Computed values

According to Stillinger-Weber (force field), Zn2SeTe in #115 (uniaxial [001] strain of +1%) has a volume per atom of 25.7 Å³/atom.

At the rVV10 level, RuBr3 in C2/m shows a volume per atom of 26.4 Å³/atom. Experiment gives RuBr3 (P63/mcm) a volume of 26.69 Å³/atom (293 K, diffraction).

According to r2SCAN meta-GGA, CsLiSO4 in #216 has a volume per atom of 16.9 Å³/atom. Experiment gives CsLiSO4 (Pnma) a volume of 16.19 Å³/atom (diffraction).

According to r2SCAN meta-GGA, Al5N2PAs2 in R3m has a volume per atom of 17.0 Å³/atom.

According to AM05, TiPdPtIn in F-43m has a volume per atom of 16.1 Å³/atom.

According to rev-vdW-DF2, Hf2WPd in #123 has a volume per atom of 18.1 Å³/atom.

According to vdW-DF3-opt1, W4Si7Ge in Imm2 has a volume per atom of 13.8 Å³/atom.

At the r2SCAN meta-GGA level, MgFeF6 in #148 (remark: doubtful: two programs disagree under PBEsol) shows a volume per atom of 12.1 Å³/atom.

At the SOGGA level, BSi2As in I-42d (-0.5% biaxial strain in the (100) plane) shows a volume per atom of 15.9 Å³/atom.

According to r2SCAN meta-GGA, TaNb3Ru4 in #44 has a volume per atom of 15.8 Å³/atom.

According to MACE-MPA-0 (machine-learned potential), SrGaTlS4 in #125 has a volume per atom of 26.0 Å³/atom.

According to optB88-vdW, In2Ga3BAs6 in #25 has a volume per atom of 24.1 Å³/atom.

According to GGA-PBEsol, RbTaO3 in #148 has a volume per atom of 16.1 Å³/atom. In the lab, RbTaO3 (C2/m) shows a volume of 16.53 Å³/atom (diffraction).

According to DFT-LDA, MgHg5Se4Te2 in #156 has a volume per atom of 29.6 Å³/atom.

According to HSE06 hybrid DFT, K6OTe2 in Fm-3m has a volume per atom of 34.5 Å³/atom.

At the MACE-MPA-0 (machine-learned potential) level, In3Ga2P3As2 in #160 shows a volume per atom of 25.5 Å³/atom.